Simulation summary

ordered Hf0.5Ti0.5Al (#123) / PET-MAD-S 1.6 (machine-learned potential) / volume per atom 17 Å³/atom
rhombohedral KNbO3 (R3m), +2% biaxial strain in the (11-20) plane / AM05 / volume per atom 14 Å³/atom; vs lab value: unstrained KNbO3 (P4mm): volume = 12.98 Å³/atom (diffraction)
In2ZnSiTe4 (#121) / hybrid DFT (HSE06) / volume per atom 30 Å³/atom
NaVTe3 (#20) / TM / volume per atom 28 Å³/atom
CuGa3P2Te2 (P-4m2) / DFT (r2SCAN) / formation enthalpy -0.4 eV per atom
BaAg2SiSe4 (I-42m), +0.5% biaxial strain in the (001) plane / HISS / calculated lowest direct bandgap 2.264 eV / E_strain 0.321 meV per atom / mean in-plane stress σ∥ (positive = tensile) 0.388 GPa
hawleyite (CdS), (111) plane strained biaxially by +3% / DD-PBE0 / calculated lowest direct bandgap 1.844 eV; vs lab value: unstrained CdS (sphalerite, F-43m): band gap = 2.42 eV (298 K)
Sr2AgAuO4 (C2/m) / DFT-PBEsol (remark: without LO-TO splitting) / top zone-centre optical mode 557 cm-1
TiFeCo3Au (R3m) / DFT-PBEsol (remark: doubtful) / volume per atom 12 Å³/atom
MgZnO2 (P-6m2), +0.8% uniaxial strain along [1-100] / DFT (r2SCAN) / avg. transverse strain εT -0.311 %
Sn2C (#225) / hybrid DFT (HSE06) / volume per atom 21 Å³/atom
c-BN, uniaxial [001] strain of -1.2% / DFT (r2SCAN) / E_strain 2.129 meV per atom / uniaxial stress σ (positive in tension) -9.089 GPa
TaAu (#129), uniaxial [100] strain of -1.2% / DFT-PBEsol / electronic DOS in a window of about ±0.2 eV centered on the Fermi energy 0.782 states/eV per atom / Fermi-surface average of vF 5.066 10⁵ m/s / uniaxial stress σ (positive in tension) -2.634 GPa
CSi7 (#160) / DFT-PBEsol / volume per atom 18 Å³/atom
ordered Cd0.5Hg0.5MnTe2 (#156), at the lattice parameters of CdHgZn2Te4 / PET-OMat-S (machine-learned potential) / lowest zone-centre optic mode frequency (negative when imaginary) 19.56 cm-1
Co2HfSi2 (I4/mmm), at 4 GPa / DFT-PBEsol / volume per atom 13 Å³/atom
Pd3NiSi2 (#115) / SCAN+rVV10 (remark: doubtful) / electronic DOS in a window of about ±0.2 eV centered on the Fermi energy 0.518 states/eV per atom
Zr3AgZn2 (P4/mmm) / MACE-MPA-0 (machine-learned potential) / bulk modulus 94 GPa
Hg3SSe2 (#9) / PET-MAD-S 1.6 (machine-learned potential) / volume per atom 29 Å³/atom
Ca2LaTaO6 (#148), (0001) plane strained biaxially by +0.8% / optB88-vdW / calculated bandgap energy 3.6 eV
ordered WNi3Mg1.5Zn0.5 (#107) / DFT-PBEsol / formation enthalpy -0.1 eV per atom
Sn3Pb2Si3 (Amm2) / DFT (r2SCAN) / formation enthalpy 0.2 eV per atom
Pd7Cd (Fm-3m), +2.4% uniaxial strain along [110], other dimensions held / GFN1-xTB (tight binding) (remark: without LO-TO splitting) / top zone-centre optical mode 179 cm-1
Au3Sn (#59) / DFT-PBEsol / Debye temperature from elastic constants 136.5 K
ordered GeS1.5Se0.5 (#164) / DFT (r2SCAN) / hole effective mass mh* harmonically averaged over directions 0.515 m_e
AlS (P63/mmc), at 1.5 GPa / PET-OMAD-S+D3(BJ) (machine-learned potential) / volume per atom 20 Å³/atom
Ga2BAs3 (#44) / hybrid DFT (HSE06) / formation enthalpy -0.2 eV per atom
ordered LuSi0.25Ge0.75S (#121) / DFT (r2SCAN) / volume per atom 19 Å³/atom
Sn2Si3Ge5 (R3m) / PET-OMAD-S (machine-learned potential) / bulk modulus 62 GPa
ordered Hf0.5Ti1.5N (#38) / DFT (r2SCAN) / formation enthalpy -1.4 eV per atom
Ga3PAs2 (#156) / DFT-PBEsol / calculated bandgap energy 0.8 eV
WMo2Re (#123) / PET-OMAD-S (machine-learned potential) / Voigt–Reuss–Hill shear modulus 105.8 GPa / modulus of elasticity (Hill average) 283.5 GPa / elastic stiffness constant C11 426.9 GPa / elastic stiffness constant C12 230.3 GPa / elastic stiffness constant C13 226.9 GPa / elastic stiffness constant C33 429.0 GPa